r2SCAN+rVV10 predicts that MgCd2Pb3O6 in Imm2 has a theoretical VBM–CBM gap of 0.65 eV.
HSEsol gives orthorhombic RbLiO in Pnma a theoretical VBM–CBM gap of 3.84 eV.
HSE06 predicts that the (110) surface of ScInN2 in P4/mmm (11.3 Å film) has a theoretical VBM–CBM gap of 1.03 eV.
SCAN gives a (110)-oriented zinc-blende silicon carbide surface (H-passivated thin film, t = 6.2 Å) a theoretical VBM–CBM gap of 2.85 eV. In experiments on bulk SiC (β, sphalerite, F-43m), the band gap is 2.3 eV (298 K).
HSE06@PBE gives an isolated sheet of indium monotelluride (InTe) a theoretical VBM–CBM gap of 2.34 eV.
r²SCAN predicts that a (111)-oriented fluorite cadmium(II) fluoride surface (film 9.3 angstroms in thickness) has a theoretical VBM–CBM gap of 3.91 eV. As measured, bulk CdF2 (cubic fluorite, Fm-3m) has a band gap of 8.0 eV.
r²SCAN gives the (110) surface of Ni3In2Bi2 in C2/m (4.0 Å film) a theoretical VBM–CBM gap of 0.00 eV.
PBE+D3 gives the (001) surface of tetragonal germania (GeO2) in I41/amd (film 6.8 angstroms in thickness) a theoretical VBM–CBM gap of 0.00 eV. Measurements on bulk GeO2 (rutile, P42/mnm) find an optical gap of 5.35 eV (direct-allowed transition).
PBEsol predicts that a (110)-oriented rock-salt NaCl surface (film 4.0 angstroms in thickness) has a theoretical VBM–CBM gap of 4.55 eV. In the lab, bulk NaCl (cubic, Fm-3m) shows a band gap of 8.8 eV.
PBE predicts that a (100)-oriented t-zirconium dioxide surface (film 10.8 angstroms in thickness) has a theoretical VBM–CBM gap of 3.46 eV. Experimentally, bulk ZrO2 (tetragonal, P42/nmc) has a band gap of 5.8 eV.
HSE06@PBE predicts that the (100) surface of SiGe in Pmma (7.9 Å film, hydrogen-capped) has a theoretical VBM–CBM gap of 1.89 eV. Experiment gives Si0.5Ge0.5 (alloy, amorphous) an optical gap of 1.43 eV (film, hydrogenated a-Si,Ge:H, about 50 at.% Ge, magnetron sputtered, Tauc plot).
PBE gives tetragonal Pd3Ag in I4/mmm a theoretical VBM–CBM gap of 0.00 eV.
HSE06@PBE predicts that an isolated sheet of hexagonal gallium(II) selenide (GaSe) in P-6m2 (1 monolayer) has a theoretical VBM–CBM gap of 2.85 eV. Experiment gives GaSe (monolayer, P-6m2) a band gap of 3.5 eV (monolayer, film, scanning tunnelling spectroscopy).
PBE0@PBE gives orthorhombic Sn2S3Se in Pmc21 a theoretical VBM–CBM gap of 2.10 eV.
LDA gives HfTiO4 in P4/nbm a theoretical VBM–CBM gap of 2.92 eV. As measured, HfTiO4 (orthorhombic, Pbcn) has an optical gap of 3.42 eV (film, annealed, indirect allowed transition, XPS Hf:Ti 0.38:0.62, optical absorption).
PBEsol predicts that the (001) surface of karrooite (magnesium dititanate) in Cmcm (film 10.0 angstroms in thickness) has a theoretical VBM–CBM gap of 2.28 eV. As measured, bulk MgTi2O5 (Cmcm) has a band gap of 3.6 eV (298 K).